Computed values

When CoFe7N2 [P4/mmm] is calculated with r²SCAN, the density of states within about 0.2 eV of the Fermi level is 0.678 states/eV per atom, the spin polarisation near the Fermi level is -74.28 % and the largest spin moment on one atom is 3.082 μB.
When Pb2SnTiO6 [P4/mmm] is calculated with SevenNet-0 (machine-learned potential) (remark: without LO-TO splitting), the highest zone-center phonon frequency is 715 cm⁻¹.
When CsCl-type cesium iodide [#221] is calculated with LDA, the Poisson's ratio (Hill average) is 0.252, the longitudinal speed of sound in a polycrystal is 2.454 km/s, the transverse speed of sound in a polycrystal is 1.413 km/s and the elastic Debye temperature is 133.4 K. Experimentally, it has a Poisson's ratio of 0.26 (CsCl type), a longitudinal speed of sound of 2.225 km/s (CsCl type, 286 K, Hill average from single-crystal constants, ultrasonic pulse), a transverse speed of sound of 1.276 km/s (CsCl type, 286 K, Hill average from single-crystal constants, ultrasonic pulse) and a Debye temperature of 114 K (from elastic constants).
We ran GGA-PBEsol on HfZrS4 [Pmmn] and found that its density is 5.552 g/cm³, its mean distance to the nearest neighbour is 2.524 Å, its lattice constant a is 4.347 Å, its lattice constant b is 4.347 Å, its lattice constant c is 12.60 Å and its mean distance from the S site to its 2 nearest neighbours is 2.524 Å.
We ran GGA-PBE on spinel zinc thiochromite (uniaxial strain ∥ [001]: -0.5%) and found that its density is 3.920 g/cm³, its mean distance to the nearest neighbour is 2.368 Å, its shortest distance from Cr to its first shell of neighbours is 2.404 Å, its longest distance from Cr to its first shell of neighbours is 2.408 Å and its mean transverse strain is 0.167 %. Experiment gives unstrained ZnCr2S4 (kalininite, Fd-3m) a density of 4.04 g/cm³.
We ran MACE-MPA-0 (machine-learned potential) on Zn3V [#221] and found that its bulk modulus is 128 GPa.
When SnGeTe2 [#166] (ε_biax = +1.2% in the (0001) plane) is calculated with MACE-MPA-0 (machine-learned potential) (remark: without LO-TO splitting), the highest zone-center phonon frequency is 137 cm⁻¹.
When tetragonal tungsten disilicide is calculated with GGA-PBE, the formation energy is -0.34 eV per atom. Experiment gives it a formation enthalpy of -91.5 kJ/mol, or -0.316 eV/atom (tetragonal).
When Al2MnRu [#123] is calculated with GGA-PBEsol, the formation energy is -0.44 eV per atom.
When MnPbCl6 [#51] is calculated with r²SCAN (remark: doubtful: it includes the strain energy of another functional's geometry), the formation energy is -1.03 eV per atom.
When Sr2CaF6 [Immm] (+3.6% biaxial strain in the (001) plane) is calculated with r2SCAN0, the calculated band gap is 9.98 eV.
When Al2Ba [#129] is calculated with GGA-PBEsol, the density of states within about 0.2 eV of the Fermi level is 0.287 states/eV per atom.
We ran r²SCAN on Ti3ZrO8 [P-4m2] and found that its volume is 10.2 Å³ per atom.
We ran GW (G0W0@PBE) on gallium nitride and found that its calculated smallest direct gap is 3.119 eV. As measured, GaN (P63mc) has a band gap of 3.45 eV (hexagonal).
We ran optB86b-vdW on Ta3Si5 [#47] (cell parameters taken from Ta3As5) and found that its density of states within about 0.2 eV of the Fermi level is 0.745 states/eV per atom.
We ran GGA-PBEsol on Ru2Ca3S7 [#12] (under 1 GPa) and found that its volume is 19.5 Å³ per atom.
When a 2D sheet of Bi2Se2Te is calculated with PBE+D3(BJ), the ionization potential is 5.88 eV.
When zinc-blende AlAs [F-43m] (-3% biaxial strain in the (001) plane, other dimensions held) is calculated with GW (G0W0@LDA), the calculated smallest direct gap is 3.055 eV. Experiment gives unstrained AlAs (zinc blende, F-43m) a smallest direct gap of 2.9 eV (photoresponse of surface barrier contact).
We ran PET-MAD-S 1.6 (machine-learned potential) on Ag2MgGeS4 [I-4] and found that its formation energy is -0.67 eV per atom.
We ran TPSS on nickel bismuthide [#194] (cell parameters taken from NiSb) and found that its density of states within about 0.2 eV of the Fermi level is 0.519 states/eV per atom, its mean Fermi velocity is 7.076 10⁵ m/s and its largest spin moment on one atom is 0.000 μB.
When FeBiLaScO6 [#146] (ε_biax = +0.8% in the (0001) plane) is calculated with GGA-PBEsol (remark: doubtful), the mean electron effective mass is 3.02 electron masses.
When Mg3P2 [P-3m1] (+0.5% biaxial strain in the (0001) plane) is calculated with GGA-PBEsol (remark: without LO-TO splitting), the highest zone-center phonon frequency is 333 cm⁻¹.
We ran optB88-vdW on MoWO5 [#107] and found that its volume is 17.9 Å³ per atom.
We ran rev-vdW-DF2 on NbTaAg2O6 [#146] (ε_biax = +2% in the (0001) plane) and found that its energy relative to the unstrained cell is 7.044 meV/atom and its mean in-plane stress, positive in tension is 4.497 GPa.
When CaF2-type cobalt disilicide (ε_biax = -1.5% in the (001) plane) is calculated with GFN1-xTB (tight binding) (remark: without LO-TO splitting), the highest zone-center phonon frequency is 349 cm⁻¹.
When CuInO [#67] (under 5 GPa) is calculated with revPBE, the volume is 15.8 Å³ per atom.
We ran LDA on Sn3GeO4 [#8] (under 4 GPa) and found that its volume is 14.7 Å³ per atom.
When tausonite (strontium titanate) (under 3 GPa) is calculated with PW91 (remark: doubtful), the hole mass (harmonic mean over directions) is 1.108 m_e.
When rock-salt SnTe [Fm-3m] is calculated with GGA-PBEsol, the density is 6.573 g/cm³, the mean distance to the nearest neighbour is 3.145 Å, the lattice constant a is 6.290 Å and the mean distance from the Sn site to its 6 nearest neighbours is 3.145 Å. In the lab, it shows a density of 6.45 g/cm³ (cubic) and a = 6.32 Å (rock salt).
We ran PET-MAD-S 1.6 (machine-learned potential) on enargite Cu3AsS4 (ε_biax = -0.8% in the (001) plane) and found that its volume is 17.9 Å³ per atom. In experiments on unstrained Cu3AsS4 (Pmn21), the volume is 18.27 Å³/atom (diffraction).
When Al2GaSb3 [#44] is calculated with PW91, the calculated band gap is 0.79 eV.
When Pt8GeSi7 [#8] is calculated with RPBE (remark: doubtful: it includes the strain energy of another functional's geometry), the formation energy is -0.59 eV per atom.